We ran WC on Cs1 Ir1 S2 (P6₃/mmc) and found that its theoretical smallest valence-to-conduction band gap at the same k-point is 1.234 eV.
We ran PBEsol on In7As5Sb2 (I-4m2) and found that its C44 is 31.08 GPa, its Poisson's ratio (Hill) is 0.299, its empirically estimated Vickers hardness is 3.584 GPa, its longitudinal wave velocity of the polycrystalline aggregate is 3.837 km s⁻¹, its transverse elastic wave velocity in the polycrystal is 2.054 km s⁻¹ and its Debye temperature derived from elastic moduli is 219.9 K.
We ran LDA on As7 Ga5 In2 (R3m) (remark: doubtful: it includes the strain energy of another functional's geometry) and found that its formation energy is -0.27 eV atom⁻¹.
We ran MS-B86bl on Ba1 Ca1 Cu2 Zn2 (P3̄m1) and found that its formation energy is -0.11 eV atom⁻¹.
We ran r2SCAN on AgAlSeTe (I212121) and found that its theoretical smallest valence-to-conduction band gap at the same k-point is 1.607 eV.
We ran PET-OMAD-S (machine-learned potential) on Al1 Cu1 Mg2 Se4 (I4̄2m) (under biaxial strain of +3% in the (100) plane, other dimensions fixed) and found that its lowest zone-centre optic mode frequency (negative when imaginary) is 68.99 1/cm.
We ran PBEsol on Ag1 Cu6 Pt1 (P4/mmm) and found that its density of states N(E) averaged over approximately E_F ± 0.2 eV is 0.274 states/eV per atom, its G_Hill is 63.66 GPa, its E_Hill is 170.1 GPa, its C11 is 221.2 GPa, its C12 is 146.6 GPa and its C13 is 150.7 GPa.
Experiment gives LiIO3 (P63) at ambient pressure a volume of 13.44 Å³/atom (diffraction). When lithium iodate (P6₃) (P = 10 GPa) is calculated with LDA, the average volume per atom is 10.5 A^3/atom.
We ran PBEsol on C1 Se1 Ti1 Zr1 (R3m) and found that its unit-cell parameter a is 3.318 Å, its c-axis length is 18.20 Å, its crystallographic density D_x is 6.605 g/cm³ and its mean nearest-neighbor separation is 2.318 Å.
When sodium arsenide (Pm3̄m) is calculated with PBEsol (remark: doubtful: the gap is so narrow that the bands may be inverted), the harmonic mean of the directional hole effective masses is 1.247 m0.
When La1 P4 Sn3 (Pm3̄m) is calculated with LDA (remark: doubtful), the density of states N(E) averaged over approximately E_F ± 0.4 eV is 0.398 states/eV per atom.
We ran rVV10 on Pb3 Se1 Te5 Zn3 (Cm) (remark: without LO-TO splitting) and found that its maximum zone-center phonon frequency (no LO-TO splitting) is 219 1/cm.
We ran HSE06 on Au2 Pt3 (R3̄m) and found that its lowest zone-centre optic mode frequency (negative when imaginary) is 31.26 1/cm.
We ran LDA on CsKNa2C4 (Pmm2) and found that its average electron effective mass is 0.96 m0.
When Mo1 S4 Sn1 (I4̄) (at the lattice parameters of HfSnS₄) is calculated with PBEsol+DMFT, the largest paramagnetic-state d-shell local moment at long times is 0.086 μ_B and the largest instantaneous d-shell moment m_inst is 1.739 μ_B.
We ran HSE06 on InCuSnS3 (P21/m) (remark: without LO-TO splitting) and found that its maximum zone-center phonon frequency (no LO-TO splitting) is 296 1/cm.